| Crystal | Space group | System | Method | Remark | Result | experimental value |
|---|---|---|---|---|---|---|
| ordered W0.75Mo0.25Se2 | P-6m2 | - | r2SCAN+rVV10 | - | modulus of rigidity (Hill average) 37.11 GPa; Hill Young's modulus E_H 89.65 GPa; elastic tensor component C11 198.8 GPa; elastic tensor component C12 43.35 GPa; elastic tensor component C13 10.86 GPa | - |
| ScNbVMo | Pm | +2.25% uniaxial strain along [100], other dimensions held | PBE | - | N(E) within ~0.2 eV of E_F 1.347 states/eV per atom; Fermi velocity averaged over the Fermi surface 2.642 10⁵ m/s; strain energy per atom 4.544 meV atom⁻¹; applied uniaxial stress (σ > 0 for tension) 3.796 GPa | - |
| GeZn4O5 | R3m | - | PBE | - | formation enthalpy -1.26 eV atom⁻¹ | - |
| CuPt-ordered Al0.5Ga0.5As | R3m | - | HSE06@PBE | - | calculated minimum direct band gap 1.359 eV | - |
| B2 NiAl | Pm-3m | -0.75% equibiaxial strain in (111) | PBE | - | volume 12.0 Å3/atom | unstrained NiAl (Pm-3m): volume = 11.96 Å³/atom (diffraction) |
| AgIn | P-6m2 | +2.25% uniaxial deformation along [11-20] | PBE | - | lattice parameter along the a axis 3.227 Å; c-axis lattice parameter 4.681 Å; density ρ 8.597 g/cm^3; mean NN distance 2.991 Å; shortest Ag–neighbor distance in the first coordination shell 2.991 Å; distance from Ag to its farthest first-shell neighbor 3.321 Å | - |
| cubic HfO2 | Fm-3m | - | PBE | - | volume 10.7 Å3/atom | volume = 11.15 Å³/atom (diffraction) |
| TiTaW2Co12 | Amm2 | - | EAM (force field) | without LO-TO splitting | maximum zone-center phonon frequency (no LO-TO splitting) 327 1/cm | - |